First-principles data

At the r2SCAN level, Pd3EuS4 (Pm-3n, no. 223) shows a volume magnetization μ_0M of 0.51 T and a P(E_F) of 58 %. Experiment gives Pd3EuS4 (Pm-3) a saturation moment per atom of 0.4625 μB (in a saturating field, magnetisation below 3 K). According to r²SCAN+U, MgTi2P3O12 (R-3c, no. 167) has a volume magnetization μ_0M of 0.053 T. At the r2SCAN level, Sn2FeSc8 (Immm, no. 71) shows a volume magnetization μ_0M of 0.22 T and a P(E_F) of 36 %. According to r²SCAN+U, Ti4YCa3O12 (Pm, no. 6) has a volume magnetization μ_0M of 0.052 T and a P(E_F) of 100 %. At the r2SCAN level, Ga3Ir4Mn (I4/mmm, no. 139) shows a volume magnetization μ_0M of 0.48 T and a P(E_F) of 40 %. According to r2SCAN, Mn6Si2B (P-62m) has a volume magnetization μ_0M of 1.91 T and a P(E_F) of 0.0 %. At the r²SCAN+rVV10 level, C24H22Mn3N28 (C2, no. 5) shows a volume magnetization μ_0M of 0.068 T. At the r2SCAN level, AgK2S8O26 (P-1, no. 2) shows a volume magnetization μ_0M of 0.021 T.